* LuTaP2Cl2 (R-3m): PET-OMat-S (machine-learned potential) ΔH_f -0.60 eV per atom
* AgNiPI (R3m): PET-OMat-S (machine-learned potential) (remark: without LO-TO splitting) top zone-centre optical mode 349 1/cm
* NiSi2 (Fm-3m), +0.75% shear strain between [001] and [110]: GFN1-xTB (tight binding) lowest zone-center optical phonon frequency (negative if imaginary) 174.7 1/cm
* rock-salt LaP (Fm-3m): LDA (remark: doubtful) average DOS within approximately ±0.2 eV of the Fermi level 0.100 states/eV per atom
* hafnium disulfide, nanosheet, ε = +2% along the shortest lattice translation, zero transverse strain: PBEsol conduction band minimum below the vacuum level 5.23 eV
* NbWMo2S8 (Pmm2): GFN1-xTB (tight binding) atomic volume 17.1 Å^3/atom
* cubic perovskite barium stannate, pressure: 4 GPa: MACE-MPA-0 (machine-learned potential) atomic volume 14.2 Å^3/atom [measured: BaSnO3 (Pm-3m) at ambient pressure: volume = 13.87 Å³/atom (diffraction)]
* BiSbSe3, nanosheet: PBE+D3 valence band maximum below the vacuum level 5.64 eV
* B2 TiAl (Pm-3m): PBE atomic volume 16.3 Å^3/atom
* In3GaSe4 (I-42m), -1.5% uniaxial strain along [001]: PBEsol calculated band gap E_g 0.00 eV
* CaGa5 (P-6m2): PBEsol mass per unit volume 5.279 g/cc, mean nearest-neighbour distance 2.800 Å, length of lattice vector a 3.331 Å, average of the 12 shortest interatomic distances from the Ca site 3.200 Å
* ordered Ge0.4Si0.6 (R-3m): PBEsol atomic volume 21.0 Å^3/atom